First-principles data

1. Ge2N4Si (#11): HSE06@PBE calculated bandgap 4.41 eV
2. ordered Si0.5Ge0.5 (#12), (100) facet, 11.9 Å film, hydrogen-capped: PBE0@PBE calculated bandgap 2.24 eV; vs measured: Si0.5Ge0.5 (alloy, amorphous): optical gap 1.43 eV (film, hydrogenated a-Si,Ge:H, about 50 at.% Ge, magnetron sputtered, Tauc plot)
3. AsKMg2S (#119): mBJ calculated bandgap 2.16 eV
4. Mo3SSe3Te2 (Cm), sheet, 1 layer: PBE+D3(BJ) calculated bandgap 1.41 eV
5. CoPRe (#62), (010) facet, 7.6 Å film: vdW-DF-C09 calculated bandgap 0.00 eV
6. Al3AsGaIn2Sb5 (#8): r²SCAN calculated bandgap 0.64 eV
7. Cd3SSeTe (Imm2): PBE+D3 calculated bandgap 0.59 eV
8. titanium(IV) oxide (#62), (001) facet, 13.6 Å film: WC calculated bandgap 2.37 eV; vs measured: TiO2 (TiO2(B)): band gap 3.0 eV (n-type)
9. Ge5PbSe6Sn2Te2 (#8): HSE06 calculated bandgap 1.10 eV
10. sulvanite-type Cu3TaS4 (P-43m): r²SCAN calculated bandgap 2.10 eV; vs measured: band gap 2.75 eV (powder, optical measurement)
11. Ga2Al3Sb5 (Cm), (11-20) surface, 8.7 Å film: r²SCAN calculated bandgap 0.94 eV
12. ordered Hg0.5Zn0.5SO4 (#6): HSE06 calculated bandgap 4.07 eV
13. carbon (#227), (110) facet, 8.8 Å film, hydrogen-capped: vdW-DF2 calculated bandgap 2.96 eV; vs measured: bulk C (diamond, Fd-3m): band gap 5.48 eV (CVD)
14. cadmium dichloride (#166): LDA calculated bandgap 3.08 eV; vs measured: band gap 6.4 eV (single crystal, near-normal-incidence reflectance)
15. rhombohedral elemental antimony (#166), (0001) facet, 18.4 Å film: PW91 calculated bandgap 0.00 eV; vs measured: bulk Sb (amorphous): band gap 0.1 eV
16. BrKO3 (#160), (11-20) facet, 12.1 Å film: HSE06@PBE calculated bandgap 5.65 eV
17. ordered ZnInSe1.5S0.5 (#123): LDA calculated bandgap 0.00 eV
18. In2PAs (R3m), (11-20) surface, 10.7 Å film: HSE06 calculated bandgap 1.42 eV
19. TiNbN2 (I41/amd): PBE calculated bandgap 0.00 eV
20. CaIn2 (#194), (11-20) facet, 7.3 Å film: PBEsol calculated bandgap 0.00 eV
21. LaCuAl3 (I4mm), (100) surface, 10.6 Å film: WC calculated bandgap 0.00 eV
22. Al4AsGa2P2Sb3 (#1): HSE06 calculated bandgap 1.58 eV
23. beta-GaS (P63/mmc), sheet, 4 layers: PBEsol+D3 calculated bandgap 1.62 eV; vs measured: GaS (hexagonal layered, P63/mmc): optical gap 3.02 eV (few layers, film, 2 layers, UV-visible absorption spectroscopy)
24. cobalt diphosphide (#14), (010) facet, 8.3 Å film: PW91 calculated bandgap 0.00 eV; vs measured: bulk CoP2 (P21/c): band gap 0.34 eV (powder, temperature dependence of resistivity)
25. Br5Cl3TaY (#1): HSE06@PBE calculated bandgap 2.71 eV
26. As3Br2Ca6Cl (#157): PBEsol calculated bandgap 1.74 eV
27. Al2BInP4 (#156), (11-20) facet, 3.8 Å film: PBE0@PBE calculated bandgap 2.67 eV
28. N3Ta2W (#189), (10-10) facet, 17.9 Å film: PBEsol calculated bandgap 0.00 eV
29. ordered Mg0.4Hg0.2Zn0.4Te (#160), (11-20) facet, 9.1 Å film: PBE calculated bandgap 1.50 eV
30. calcium magnesium silicide (#187), (11-20) facet, 9.1 Å film: PBEsol calculated bandgap 0.00 eV; vs measured: bulk CaMgSi (Pnma): band gap 0.26 eV (photoemission)
31. KLuS2 (R-3m), (11-20) surface, 4.0 Å film: HSE06@PBE calculated bandgap 3.99 eV; vs measured: KLuS2 (R-3m): optical gap 4.03 eV (at room temperature, by photoluminescence excitation, on Eu-doped single-crystalline platelets)
32. Mg2PCl (P-6m2): HSE06@PBE calculated bandgap 2.04 eV